First-principles data

## hexagonal ordered Mo0.5W0.5Se2 (P-6m2, No. 187)
rVV10 results
mean distance to the nearest neighbour: 2.571 Å
lattice constant a: 3.354 Å
lattice constant c: 13.15 Å
mean distance from the Se site to its 3 nearest neighbours: 2.571 Å

## monoclinic Ga2GeSiO7 (Cm, No. 8), at the lattice parameters of In2GeSiO7
HSE06@PBE results
computed smallest direct gap: 2.991 eV

## antiperovskite Sr3SnO
DFT (PBEsol) results
shear modulus (Hill average): 39.30 GPa
Young's modulus (Hill average): 92.98 GPa
elastic constant C11: 97.38 GPa
elastic constant C12: 24.62 GPa
elastic constant C44: 41.38 GPa

## tetragonal Nb2Zr2CN (P4mm, No. 99)
DFT (PBEsol) results
volume: 14.8 Å³/atom

## PtNiGe2 (Pmn21)
DFT (PBE) results
density of states at the Fermi level: 0.323 states/eV per atom

## orthorhombic ordered Sc2Hf0.5Zr0.5O5 (Amm2, No. 38), (001) biaxial strain, ε = -0.5%
DFT (PBEsol) results
longest distance from Sc to its first shell of neighbours: 2.276 Å
strain normal to the (001) plane: 0.418 %

## cubic Mn4AuNi3O12 (Im-3, No. 204)
r2SCAN meta-GGA results
net moment: 0.85 μB/atom

## Hf3Ti3C4 (P3m1), at 4 GPa
WC results
volume: 13.3 Å³/atom

## HfZrO4 (P21), +3% biaxial strain in the (010) plane
MACE-MPA-0 (machine-learned potential) results
energy relative to the unstrained cell: 23.75 meV/atom
mean in-plane stress, positive in tension: 9.002 GPa

## tetragonal LuBiAl2O6 (P4/mmm, No. 123)
MACE-MPA-0 (machine-learned potential) results
energy of formation: -2.72 eV/atom

## monoclinic CoNi3Si2 (P21/m, No. 11)
DFT (PBEsol) results
volume: 10.5 Å³/atom

## triclinic H12CuSnN2O6 (P-1, No. 2), (100) biaxial strain, ε = +3%
r2SCAN+D3(BJ) results
volume: 7.8 Å³/atom
observed: unstrained H12CuSnN2O6 (P-1): volume = 7.88 Å³/atom (diffraction)

## rhombohedral KBiO2 (R-3m, No. 166), 5 GPa
PBE+D3 results
volume: 16.7 Å³/atom
observed: KBiO2 (C2/c) at ambient pressure: volume = 18.92 Å³/atom (diffraction)

## beta-Ga2O3 (C2/m)
DFT (PBEsol) results
volume: 10.6 Å³/atom
observed: volume = 10.44 Å³/atom (273 K, diffraction)

## orthorhombic ordered Sn0.5Ge0.5S (Pmc21, No. 26), at the lattice parameters of SnGeSe2
rVV10 results
bulk modulus: 13 GPa

## wurtzite SnC (P63mc)
PBE0 results
computed band gap: 2.30 eV